Q: What does GGA-PBEsol give for 2H-cuprous aluminate in P6$_3$/mmc (at 5 GPa) (remark: without LO-TO splitting)?
A: The highest-frequency Γ mode without LO–TO splitting is 858 cm^-1.
In experiments on CuAlO2 (delafossite, R-3m) at ambient pressure, the highest zone-centre phonon is 767 cm⁻¹ (powder, Raman spectroscopy).

Q: What does MACE-MPA-0+D3(BJ) (machine-learned potential) give for Al$_2$SSe in R3m (remark: without LO-TO splitting)?
A: The highest-frequency Γ mode without LO–TO splitting is 426 cm^-1.

Task: estimate the PET-MAD-S 1.6 (machine-learned potential) result for AsBGaP in P3m1 (remark: without LO-TO splitting).
Answer: highest-frequency Γ mode without LO–TO splitting 664 cm^-1

Q: What does GGA-PBEsol give for an atomically thin sheet of MoS$_6$W$_2$ (remark: without LO-TO splitting)?
A: The highest-frequency Γ mode without LO–TO splitting is 454 cm^-1.

Task: estimate the GGA-PBEsol result for GaIn$_3$Sb$_4$ in P-43m (remark: doubtful; without LO-TO splitting).
Answer: highest-frequency Γ mode without LO–TO splitting 188 cm^-1

Q: What does PET-OMat-S (machine-learned potential) give for TiVW$_2$ in P2/m (remark: without LO-TO splitting)?
A: The highest-frequency Γ mode without LO–TO splitting is 264 cm^-1.

Q: What does GFN1-xTB (tight binding) give for Ge3Si in P3m1 (-0.75% biaxial strain in the (0001) plane) (remark: without LO-TO splitting)?
A: The highest-frequency Γ mode without LO–TO splitting is 333 cm^-1.

Task: estimate the GGA-PBEsol result for Al$_4$AsPSb$_2$ in Pmm2 (at 2 GPa) (remark: without LO-TO splitting).
Answer: highest-frequency Γ mode without LO–TO splitting 402 cm^-1

Task: estimate the PET-MAD-S 1.6 (machine-learned potential) result for Pb2SSe in R-3m (remark: without LO-TO splitting).
Answer: highest-frequency Γ mode without LO–TO splitting 188 cm^-1

Q: What does PBE+D3(BJ) give for HgMg$_2$SeTe$_2$ in P3m1 (remark: without LO-TO splitting)?
A: The highest-frequency Γ mode without LO–TO splitting is 304 cm^-1.

Q: What does GGA-PBEsol give for Rb5PI2 in P4/mmm (remark: without LO-TO splitting)?
A: The highest-frequency Γ mode without LO–TO splitting is 126 cm^-1.

Q: What does MACE-MPA-0 (machine-learned potential) give for Hf5TiC2N4 in P-3m1 (remark: without LO-TO splitting)?
A: The highest-frequency Γ mode without LO–TO splitting is 612 cm^-1.

Task: estimate the MACE-MPA-0 (machine-learned potential) result for NbO$_4$Ru in Cmmm (remark: without LO-TO splitting).
Answer: highest-frequency Γ mode without LO–TO splitting 608 cm^-1

Task: estimate the MACE-MPA-0 (machine-learned potential) result for NiPd3Ge4 in Pm (remark: without LO-TO splitting).
Answer: highest-frequency Γ mode without LO–TO splitting 224 cm^-1

Task: estimate the r²SCAN result for CGePb$_2$ in P-4m2 (remark: without LO-TO splitting).
Answer: highest-frequency Γ mode without LO–TO splitting 431 cm^-1

Q: What does Tersoff (force field) give for GeSi in P3m1 (remark: without LO-TO splitting)?
A: The highest-frequency Γ mode without LO–TO splitting is 507 cm^-1.
Measurements on Si0.5Ge0.5 (diamond-type random alloy, Fd-3m) find a highest zone-centre phonon of 490 cm⁻¹ (film, 300 K, Raman scattering).

Q: What does DFT-LDA give for HfTe2 in P-3m1 (remark: without LO-TO splitting)?
A: The highest-frequency Γ mode without LO–TO splitting is 187 cm^-1.

Task: estimate the GFN1-xTB (tight binding) result for C$_6$GeSi$_5$ in P3m1 (-3% equibiaxial strain in (0001)) (remark: without LO-TO splitting).
Answer: highest-frequency Γ mode without LO–TO splitting 801 cm^-1

Q: What does SevenNet-0 (machine-learned potential) give for PdPtNi2 in P2/m (remark: without LO-TO splitting)?
A: The highest-frequency Γ mode without LO–TO splitting is 242 cm^-1.

Task: estimate the MACE-MPA-0 (machine-learned potential) result for CoVSi2 in P21 (remark: without LO-TO splitting).
Answer: highest-frequency Γ mode without LO–TO splitting 433 cm^-1

Q: What does SevenNet-l3i5 (machine-learned potential) give for B$_8$CoMn in P2/m (remark: without LO-TO splitting)?
A: The highest-frequency Γ mode without LO–TO splitting is 874 cm^-1.

Task: estimate the GGA-PBEsol result for CuAu-I AlAs$_2$Ga (remark: without LO-TO splitting).
Answer: highest-frequency Γ mode without LO–TO splitting 369 cm^-1

Task: estimate the GGA-PBEsol result for CCa$_3$Te in Pm-3m (-2.25% strain applied along the [001] axis) (remark: without LO-TO splitting).
Answer: highest-frequency Γ mode without LO–TO splitting 414 cm^-1

Q: What does PET-MAD-S 1.6 (machine-learned potential) give for N$_3$Ti$_2$Zr in I4/mmm (+2% equibiaxial strain in (001)) (remark: without LO-TO splitting)?
A: The highest-frequency Γ mode without LO–TO splitting is 581 cm^-1.

Q: What does r²SCAN give for Al$_3$In in Pm-3m (+1.5% equibiaxial strain in (111)) (remark: without LO-TO splitting)?
A: The highest-frequency Γ mode without LO–TO splitting is 257 cm^-1.

Task: estimate the GGA-PBEsol result for Cd$_5$MgSe$_3$Te$_3$ in P3m1 (remark: without LO-TO splitting).
Answer: highest-frequency Γ mode without LO–TO splitting 254 cm^-1

Q: What does PET-OMat-S (machine-learned potential) give for InB2As2P in P3m1 (remark: without LO-TO splitting)?
A: The highest-frequency Γ mode without LO–TO splitting is 741 cm^-1.

Q: What does PET-MAD-S 1.6+D3(BJ) (machine-learned potential) give for InGaAlAs3 in P3m1 (remark: without LO-TO splitting)?
A: The highest-frequency Γ mode without LO–TO splitting is 368 cm^-1.

Q: What does SevenNet-l3i5 (machine-learned potential) give for AlBa$_3$NbO$_7$ in I4mm (remark: without LO-TO splitting)?
A: The highest-frequency Γ mode without LO–TO splitting is 698 cm^-1.

Task: estimate the PET-OMat-S (machine-learned potential) result for GeO$_8$Si$_2$W in P3m1 (remark: without LO-TO splitting).
Answer: highest-frequency Γ mode without LO–TO splitting 1191 cm^-1

Q: What does LDA+U give for AlCu$_2$InO$_4$ in P-3m1 (remark: without LO-TO splitting)?
A: The highest-frequency Γ mode without LO–TO splitting is 773 cm^-1.

Q: What does GGA-PBEsol give for AlGaNP in P3m1 (remark: without LO-TO splitting)?
A: The highest-frequency Γ mode without LO–TO splitting is 543 cm^-1.